Computed values

## Zr4CN3 (Cmmm)
DFT (r2SCAN) results
average volume per atom: 12.3 Å3/atom

## C2SiTi3 (#194)
AM05 results
DOS near EF (about ±0.4 eV): 0.309 states/eV per atom

## vacancy-ordered double perovskite cesium hexachlorostannate(IV), at 1 gigapascals
PET-OMAD-S (machine-learned potential) results
average volume per atom: 28.6 Å3/atom
observed: Cs2SnCl6 (Fm-3m) at ambient pressure: volume 30.78 Å³/atom (diffraction)

## trigonal tellurium (#154)
DFT (PBEsol) results
compression modulus: 37 GPa
observed: bulk modulus 24 GPa

## Bi2FeAlO6 (R3)
PBE+U results
hole eff. mass (directional harmonic avg.): 1.849 m0
highest spin magnetic moment among all atomic sites: 3.915 Bohr magnetons

## W2Mo2Se3Te5 (P3m1)
rev-vdW-DF2 results
average volume per atom: 23.4 Å3/atom

## HfO6Zr2 (#71)
revPBE results
me*: 0.82 m0

## HfSi4Ti2Zr (#6), (001) biaxial strain, ε = +1%
DFT (PBE) results
calculated electronic band gap: 0.00 eV

## SiGeO4 (Cmmm), -1.5% uniaxial strain along [001]
HSE06@PBE results
calculated lowest direct bandgap: 4.805 eV

## Co (Fm-3m), at 20 GPa
DFT (PBE) results
DOS near EF (about ±0.2 eV): 1.102 states/eV per atom
mean Fermi velocity ⟨vF⟩: 3.839 10⁵ m/s
spin polarisation of the electronic states near the Fermi level: -73.57 %
highest spin magnetic moment among all atomic sites: 1.599 Bohr magnetons
isotropically averaged Drude plasma energy: 7.678 eV
directionally averaged resistivity–mean free path product: 4.357 10⁻¹⁶ Ω m²
observed: Co (P63/mmc): product of resistivity and mean free path 12.2 10⁻¹⁶ Ω m² (film, by Fuchs' model, Fuchs-Sondheimer fit of resistivity against thickness); Co (P63/mmc) at ambient pressure: plasma energy 3.97 eV (Drude fit by eye to infrared optical constants); Co (cubic close-packed (fcc), nanocrystalline, Fm-3m): ordered moment 1.8 μB (film, 21.6 nm, for Co, 300 K, SQUID magnetometry)

## Li2O7SrTa2 (#139), +3% axial strain along [001] at fixed cross-section
DFT (PBE) results
hole eff. mass (directional harmonic avg.): 1.711 m0
strain energy: 3.012 meV atom⁻¹
uniaxial stress (tension positive): 3.060 GPa

## Co3NiSi4 (#4), (100) biaxial strain, ε = +4.5%
DFT (LDA) results
remark: doubtful: the average over energy may be far from the value at the Fermi level itself, and can even change the other way
DOS near EF (about ±0.4 eV): 0.402 states/eV per atom

## Mg3S4Zn (#123)
optB88-vdW results
ΔEf: -1.56 eV per atom

## Be3HgS2Se2 (#25)
DFT (PBEsol) results
remark: doubtful
hole eff. mass (directional harmonic avg.): 0.635 m0

## GeZr2SiO8 (Cmmm), Cmm2 order with 80% unlike pairs
AM05 results
remark: doubtful: it includes the strain energy of another functional's geometry
E − E(Cmm2 order, 60% unlike pairs): 9.280 meV atom⁻¹

## Cu3Ni3Sn2 (#38), (001) biaxial strain, ε = -1.5%
DFT (PBEsol) results
average volume per atom: 12.9 Å3/atom